At the HSE12s level, tetragonal Y₂FeZnC in P4/mmm, tetragonal (+3.6% uniaxial strain along [110]) shows a N(E) within ~0.2 eV of E_F of 0.404 states/eV per atom, a strain-induced change in total energy of 7.716 meV/atom and a uniaxial stress (+ tensile, − compressive) of 3.910 GPa.

At the WC level, cubic ScRuRhGa in F-43m, cubic shows a N(E) within ~0.2 eV of E_F of 0.690 states/eV per atom and a Fermi-surface average of v_F of 4.104 10⁵ m/s.

According to WC, orthorhombic ZrMoNiSi₃ in Amm2, orthorhombic has a N(E) within ~0.2 eV of E_F of 0.473 states/eV per atom.

At the HISS+SOC level, rutile-type iridium dioxide (+2% uniaxial strain along [100]) shows a N(E) within ~0.2 eV of E_F of 0.166 states/eV per atom, a strain-induced change in total energy of 1.782 meV/atom and a uniaxial stress (+ tensile, − compressive) of 2.841 GPa.

According to PBEsol, orthorhombic AlB₃P₂Sb₂ in Cmm2, orthorhombic has a N(E) within ~0.2 eV of E_F of 0.055 states/eV per atom, a G_H of 66.69 GPa, a Young's modulus (Voigt–Reuss–Hill average) of 164.8 GPa, a ν_VRH of 0.236, an empirically estimated Vickers hardness of 10.07 GPa and a speed of sound (longitudinal, polycrystalline) of 6.541 km s⁻¹.

According to r²SCAN, WZrS2Se2 in P3m1 (on the lattice of WVS2Se2) has a N(E) within ~0.2 eV of E_F of 0.230 states/eV per atom.

At the r²SCAN level, tetragonal ZrGa₂Al₃ in P-4m2, tetragonal shows a N(E) within ~0.2 eV of E_F of 0.356 states/eV per atom.

At the PBEsol level, tetragonal TiVCo₂P₂ in P-4m2, tetragonal shows a N(E) within ~0.2 eV of E_F of 0.767 states/eV per atom, a spin polarization near the Fermi level of 63.23 %, a G_H of 97.16 GPa, a Young's modulus (Voigt–Reuss–Hill average) of 251.6 GPa, an elastic modulus C11 of 341.5 GPa and an elastic modulus C12 of 124.8 GPa.

At the HSE06 level, cubic Ta₂WRu in Fm-3m, cubic (remark: doubtful) shows a N(E) within ~0.2 eV of E_F of 0.167 states/eV per atom and a Fermi-surface average of v_F of 5.617 10⁵ m/s.

At the r2SCAN+rVV10 level, Zr5Zn in P-62m shows a N(E) within ~0.2 eV of E_F of 0.848 states/eV per atom.

According to r2SCAN+rVV10, tetragonal InMnP in P4/nmm, tetragonal has a N(E) within ~0.2 eV of E_F of 0.888 states/eV per atom.

At the r²SCAN level, hexagonal Hf₄CuGeC₂ in P-6m2, hexagonal (remark: doubtful: the average over energy may be far from the value at the Fermi level itself, and can even change the other way) shows a N(E) within ~0.2 eV of E_F of 0.444 states/eV per atom.

At the HISS level, La2Co2I in P-6m2 shows a N(E) within ~0.2 eV of E_F of 0.509 states/eV per atom.

At the TPSS level, Zr2WSi6 in C222 shows a N(E) within ~0.2 eV of E_F of 0.240 states/eV per atom.

At the mTASK level, hexagonal CdTe (cadmium(II) telluride) in P6₃/mmc, hexagonal shows a N(E) within ~0.2 eV of E_F of 0.153 states/eV per atom and a Fermi-surface average of v_F of 3.531 10⁵ m/s.

At the HSE06 level, tetragonal Pd₂CuIn in P4/mmm, tetragonal shows a N(E) within ~0.2 eV of E_F of 0.169 states/eV per atom and a Fermi-surface average of v_F of 8.808 10⁵ m/s.

According to AM05, tetragonal BaAgSn₃ in I4mm, tetragonal (on the lattice of BaCuSn3) has a N(E) within ~0.2 eV of E_F of 0.235 states/eV per atom.

At the vdW-DF3-opt1 level, tetragonal ZrIr₂In in P4/mmm, tetragonal shows a N(E) within ~0.2 eV of E_F of 0.372 states/eV per atom.

At the HSE06 level, Sn2CGe in P63mc (-3.6% biaxial strain in the (10-10) plane, other dimensions held) shows a N(E) within ~0.2 eV of E_F of 0.097 states/eV per atom, a strain-induced change in total energy of 37.86 meV/atom and a direction-averaged in-plane stress σ_ip (positive for tension) of -8.455 GPa.

According to vdW-DF3-opt1, Pt3TeS2Se3 in Cm (-3% uniaxial strain along [010]) has a N(E) within ~0.2 eV of E_F of 0.114 states/eV per atom.

At the HSE06 level, Ta5Si in R-3m shows a N(E) within ~0.2 eV of E_F of 0.424 states/eV per atom.

According to AM05, hexagonal MnCoGe in P6₃/mmc, hexagonal (+2.4% biaxial strain in the (10-10) plane, other dimensions held) has a N(E) within ~0.2 eV of E_F of 0.902 states/eV per atom, a spin polarization near the Fermi level of -28.07 % and a largest single-site spin moment (m_max) of 3.126 Bohr magnetons. Measurements on MnCoGe (hexagonal Ni2In-type, P63/mmc) find an ordered moment of 2.4 μB (for Mn, NMR).

At the r²SCAN level, BaPtAl2 in R-3m shows a N(E) within ~0.2 eV of E_F of 0.681 states/eV per atom, a Fermi-surface average of v_F of 4.623 10⁵ m/s, a direction-averaged Drude plasma frequency of 4.755 eV, a Drude ħω_p (ab-plane component) of 5.587 eV, an intraband plasma frequency ω_p (E ∥ c) of 2.324 eV and a bulk resistivity × MFP, directional mean of 13.41 10⁻¹⁶ Ω m².

At the r²SCAN level, rhombohedral LaYSbTe in R3m, rhombohedral shows a N(E) within ~0.2 eV of E_F of 0.421 states/eV per atom, a Fermi-surface average of v_F of 6.276 10⁵ m/s, a direction-averaged Drude plasma frequency of 4.040 eV, a Drude ħω_p (ab-plane component) of 4.009 eV, an intraband plasma frequency ω_p (E ∥ c) of 4.102 eV and a bulk resistivity × MFP, directional mean of 21.17 10⁻¹⁶ Ω m².

At the TM level, trigonal BaNiBiO₆ in P312, trigonal shows a N(E) within ~0.2 eV of E_F of 0.879 states/eV per atom, a spin polarization near the Fermi level of -91.03 % and a largest single-site spin moment (m_max) of 0.160 Bohr magnetons.

According to r²SCAN, orthorhombic Ti₂IrSi₅ in C222, orthorhombic (on the lattice of Ti2IrAl5) has a N(E) within ~0.2 eV of E_F of 0.529 states/eV per atom.

At the LDA level, trigonal Ru₇Al₂ in P-3m1, trigonal shows a N(E) within ~0.2 eV of E_F of 1.031 states/eV per atom, a spin polarization near the Fermi level of -8.88 % and a largest single-site spin moment (m_max) of 0.863 Bohr magnetons.

At the PBEsol level, hexagonal AlZrSiN in P6₃mc, hexagonal (on the lattice of AlTiSiN) (remark: doubtful: the average over energy may be far from the value at the Fermi level itself, and can even change the other way) shows a N(E) within ~0.2 eV of E_F of 0.528 states/eV per atom.

According to BLYP, tetragonal MoRu₂Ni in P4/mmm, tetragonal has a N(E) within ~0.2 eV of E_F of 0.725 states/eV per atom and a Fermi-surface average of v_F of 4.468 10⁵ m/s.

According to HSE06, cubic Y₂PdAg in Fm-3m, cubic has a N(E) within ~0.2 eV of E_F of 0.547 states/eV per atom and a Fermi-surface average of v_F of 7.266 10⁵ m/s.

At the PBEsol level, Hf4ZnSnC2 in P-6m2 shows a N(E) within ~0.2 eV of E_F of 0.453 states/eV per atom, a G_H of 86.53 GPa, a Young's modulus (Voigt–Reuss–Hill average) of 215.3 GPa, an elastic modulus C11 of 282.4 GPa, an elastic modulus C12 of 82.51 GPa and an elastic modulus C13 of 73.74 GPa.

According to optB88-vdW, cubic YAg₄Al in F-43m, cubic (remark: doubtful: the average over energy may be far from the value at the Fermi level itself, and can even change the other way) has a N(E) within ~0.2 eV of E_F of 0.197 states/eV per atom.